DFT results

Crystal, Space group, Method, Heat of formation [eV atom⁻¹], experiment
NbW2B4, Immm, r2SCAN meta-GGA, -0.53, -
Li8SiO6, P63cm, r2SCAN+rVV10, -2.35, -
orthorhombic CeZr₆O₁₄, Pmm2, r2SCANh, -3.73, -
BaSr2Au2, P21/m, r2SCAN meta-GGA, -0.66, -
hexagonal Ca₂Pd₆As₃, P-62m, r2SCAN meta-GGA, -0.77, -
orthorhombic ScPtAl, Pnma, r2SCAN meta-GGA, -1.24, -
orthorhombic SiS, Cmc2₁, r2SCAN+rVV10, -0.49, -
double perovskite Ba₂CaIrO₆, -, r2SCAN meta-GGA, -2.39, -
rhombohedral Pt₃Se₂, R32, r2SCAN meta-GGA, -0.10, -
orthorhombic MgCrVO₄, Imma, HSE06 hybrid DFT, -2.69, -
tetragonal Ca₃BN₃, P4/mmm, r2SCAN+rVV10, -1.32, -
Zn2SnO4, Pnma, HSE06 hybrid DFT, -1.44, -
tetragonal Na₅AgI₄, I4/mmm, r2SCAN+rVV10, -1.08, -
tetragonal Ge₃P₄, I-42m, r2SCAN meta-GGA, 0.03, -
rhombohedral Li₄CrCl₆F, R3m, r2SCAN+U, -2.01, -
monoclinic HfGe₂O₆, C2/c, r2SCAN+rVV10, -2.46, -
tetragonal Tl₂CdGeTe₄, I-42m, HSEsol, -0.31, -
monoclinic Li₃Cr₂VO₆, C2/m, r2SCAN+U, -2.43, -
cubic BiTe, Fm-3m, r2SCAN+rVV10, -0.07, "BiTe (P-3m1): formation enthalpy = -34 kJ/mol (298 K, EMF of concentration cells)"
orthorhombic SnSiC₂, Pna2₁, r2SCAN+rVV10, 0.22, -
orthorhombic Ho₃Pt, Pnma, r2SCAN meta-GGA, -0.81, -
tetragonal MnPdO₄, I4₁md, r2SCAN meta-GGA, -1.20, -
triclinic ZnInCl₃, P1, rev-vdW-DF2, -1.16, -
orthorhombic TaNb₂B₄, Immm, r2SCAN meta-GGA, -0.82, -
tetragonal Pt₂In, I4₁/amd, r2SCAN meta-GGA, -0.46, -
orthorhombic PdSn₄, Ccce, optB86b-vdW, -0.25, formation enthalpy = -135 kJ/mol
Ag3Mo3O9(AsO4), R-3m, HSE06 hybrid DFT, -1.38, -
K2Cu9CdV6O26, Pm, r2SCAN+U, -1.70, -
tetragonal BaIrGa₆, P4/mmm, r2SCAN meta-GGA, -0.48, -
monoclinic Tl₂HfTe₃, P2₁/m, r2SCAN+rVV10, -0.67, -
rhombohedral Ti₃Ni₂Zn₃, R-3m, r2SCAN meta-GGA, -0.30, -
orthorhombic Ti₂NbC₃, Immm, r2SCAN meta-GGA, -0.90, -